Calculated properties

* CdZnTe2 (cadmium zinc telluride) (R3m), -1.2% biaxial strain in the (0001) plane: WC directional harmonic mean hole mass ⟨1/m_h*⟩⁻¹ 0.135 m0
* VSSe, freestanding sheet, on the lattice of TiSSe: LDA (remark: doubtful) E_vac − E_F 5.3 eV
* wurtzite GaP: r2SCAN volume 20 Å3/atom; vs measured: GaP (F-43m): volume = 20.24 Å³/atom (diffraction)
* 1T-HfSe2 (P-3m1): PBE+D3(BJ) volume 24 Å3/atom
* Cs2WI6 (cesium tungsten iodide) (Fm-3m): r2SCAN volume 43 Å3/atom
* Ti2CN (R-3m), -1.6% uniaxial strain along [0001]: PBEsol volume 10 Å3/atom
* SnHfN2Cl2, freestanding sheet: PBE (remark: doubtful) ionization energy 7.0 eV
* SnGe7 (tin germanide) (Amm2), +2% uniaxial strain along [100]: GFN1-xTB (tight binding) volume 25 Å3/atom
* PtAl2 intermetallic (I4/mmm): r2SCAN stiffness matrix element C13 95.14 GPa, stiffness matrix element C33 377.7 GPa, stiffness matrix element C44 104.8 GPa, polycrystalline Poisson's ratio ν (Hill average) 0.374
* HfVCN (P4/mmm), +2% biaxial strain in the (001) plane: PBE volume 11 Å3/atom
* AlGa2P3 (aluminum gallium phosphide) (I-4m2): PBEsol unit cell dimension a 3.855 Å, cell length c 16.33 Å, density 3.548 g/cm3, average nearest-neighbor distance ⟨d_NN⟩ 2.359 Å
* CuPt-ordered AlInP2: GW (G0W0 from PBEsol) computed direct gap E_g,dir 2.119 eV; vs measured: In0.5Al0.5P (zincblende random alloy, F-43m): smallest direct gap = 2.6 eV (film, low-temperature optical absorption)
* La2TiBiO6 (lanthanum titanium bismuth oxide) (R3): MACE-MPA-0+D3(BJ) (machine-learned potential) frequency of the lowest Γ-point optical mode (negative values denote imaginary frequencies) 58.95 cm⁻¹
* Pb2HfTiO6 (I4mm), at 5 GPa: PBEsol computed direct gap E_g,dir 2.596 eV
* VSnHfSe6 (vanadium tin hafnium selenide) (P3m1): rev-vdW-DF2 magnetic moment 0.1 μB/atom
* HfZr2N3 (hafnium zirconium nitride) (P-3m1): PBE volume 12 Å3/atom
* Cu6AlGa (Pmm2): PET-OMAD-S (machine-learned potential) Voigt–Reuss–Hill shear modulus 48.71 GPa, Young's modulus (Voigt–Reuss–Hill average) 130.2 GPa
* Al3Mo2 intermetallic (Fmmm): PBE density of electronic states g(E) within roughly 0.2 eV on either side of the Fermi level 0.447 states/eV per atom
* CdFeSb2S2 (Pm): SCAN density of electronic states g(E) within roughly 0.2 eV on either side of the Fermi level 0.577 states/eV per atom
* RbInTe2 (rubidium indium telluride) (I4/mcm): GLLB-SC electron effective mass 0.30 m0
* ZrPdAuIn intermetallic (P4mm): PET-OMat-S (machine-learned potential) volume 20 Å3/atom
* InTaC2 (indium tantalum carbide) (P6_3mc): PET-OMat-S+D3(BJ) (machine-learned potential) frequency of the lowest Γ-point optical mode (negative values denote imaginary frequencies) 43.77 cm⁻¹
* HfGe2SiO8 (Pmmm), +1.5% uniaxial strain along [001]: HSE06@PBE computed energy band gap 3.4 eV
* Ni3Pd (P-3m1): PBE magnetic moment 0.6 μB/atom; vs measured: Ni0.75Pd0.25 (alloy, Fm-3m): saturation moment per atom = 0.59 μB